First-principles data

When GaAl5P3Sb3 (Cm) is calculated with PET-OMat-S (machine-learned potential), the formation energy per atom is -0.3 eV/atom.

We ran GGA-PBE on ordered GaP0.25Sb0.75 (Amm2, no. 38) and found that its formation energy per atom is -0.2 eV/atom.

We ran GGA-PBE on AuSi4 (Ccce) (at 5 GPa) and found that its density of states at the Fermi energy is 0.389 states/eV per atom.

When ordered Hg0.5Zn0.5Se0.5Te0.5 (P3m1, no. 156) is calculated with WC (remark: without LO-TO splitting), the highest phonon wavenumber at q = 0 (without LO–TO splitting) is 212 cm^-1.

When Sn2S3Se (P3m1) (+1.5% biaxial strain in the (11-20) plane) is calculated with PBE+D3(BJ), the a-axis length is 3.746 angstrom, the unit cell dimension c is 11.97 angstrom, the D_calc is 4.758 g/cc, the mean nearest-neighbor separation is 2.610 angstrom, the shortest bond length from Se to its first coordination sphere is 2.690 angstrom and the first-shell Se bond distance (max.) is 2.708 angstrom.

We ran rev-vdW-DF2 on SnS (Cmcm) (on the lattice of SnSe) and found that its hole effective mass (harmonic mean over directions) is 0.179 m_e. Experimentally, unstrained SnS (orthorhombic, Pnma) has a hole mass of 0.95 m_e (density-of-states).

We ran LDA on MgPbS2 (R-3m, no. 166) and found that its atomic volume is 21 A^3/atom.

We ran PBE0 on Ca2NH (P-3m1, no. 164) (-1% uniaxial strain along [0001]) and found that its calculated band-gap energy is 3.3 eV.

We ran GGA-PBEsol on ordered Ga0.75Al0.25N (P3m1, no. 156) (+1% uniaxial strain along [0001]) and found that its energy relative to the unstrained structure is 1.060 meV per atom and its uniaxial tensile stress (negative in compression) is 3.306 GPa.

When ordered Si2.5Ge0.5N4 (Pm, no. 6) (-0.75% biaxial strain in the (001) plane) is calculated with GGA-PBE, the calculated minimum direct energy gap is 4.120 eV.

When Sn3In (Pm-3m) is calculated with r²SCAN+rVV10, the calculated band-gap energy is 0.0 eV.

When zinc-blende ZnSe (F-43m) is calculated with rev-vdW-DF2, the B0 is 59 GPa. In experiments on it, the bulk modulus is 62.5 GPa.

We ran r²SCAN on AlMn3C (Pm-3m, no. 221) (spins ferromagnetic) and found that its calculated band-gap energy is 0.0 eV.

When Pb3Si2C3 (Amm2, no. 38) is calculated with GGA-PBE, the density of electronic states g(E) within roughly 0.2 eV on either side of the Fermi level is 0.419 states/eV per atom.

We ran PET-OMAD-S (machine-learned potential) on ordered NiGe0.5Si0.5 (Pmn21, no. 31) (+2% uniaxial strain along [100], other dimensions held) and found that its energy relative to the unstrained structure is 2.954 meV per atom and its uniaxial tensile stress (negative in compression) is 3.753 GPa.

We ran GGA-PBE on Ge3Hf3N8 (P-6) (remark: doubtful: it includes the strain energy of another functional's geometry) and found that its formation energy per atom is -0.6 eV/atom.

When alpha-GeTe (R3m, no. 160) is calculated with PET-OMat-S (machine-learned potential), the atomic volume is 28 A^3/atom. In the lab, GeTe (Fm-3m) shows a volume of 27.27 Å³/atom (diffraction).

When In2AsSb (P3m1) is calculated with GGA-PBEsol, the atomic volume is 31 A^3/atom.

When Ta2LuYO8 (P2, no. 3) is calculated with GGA-PBEsol (remark: doubtful: it includes the strain energy of another functional's geometry), the formation energy per atom is -3.4 eV/atom.

We ran r²SCAN on SnZrSr2O6 (P4/mbm, no. 127) and found that its a-axis length is 5.747 angstrom, its unit cell dimension c is 8.260 angstrom, its D_calc is 5.858 g/cc, its mean nearest-neighbor separation is 2.175 angstrom and its minimum Sn–neighbor distance d_min is 2.045 angstrom.

We ran GGA-PBEsol on ReLi4O4 (I4/m, no. 87) and found that its formation energy per atom is -1.8 eV/atom.

We ran r²SCAN on Y2LuLaO6 (Pm, no. 6) (-2% uniaxial strain along [010]) (remark: doubtful) and found that its hole effective mass (harmonic mean over directions) is 1.204 m_e.

We ran GGA-PBEsol on ScGaAl2N4 (P4mm) (-1% uniaxial strain along [100]) and found that its calculated band-gap energy is 0.7 eV.

When CoTe (P63/mmc, no. 194) is calculated with rSCAN (remark: doubtful: it includes the strain energy of another functional's geometry), the formation energy per atom is 0.1 eV/atom. Experimentally, CoTe (P63/mmc) has a formation enthalpy of -38 kJ/mol (298 K).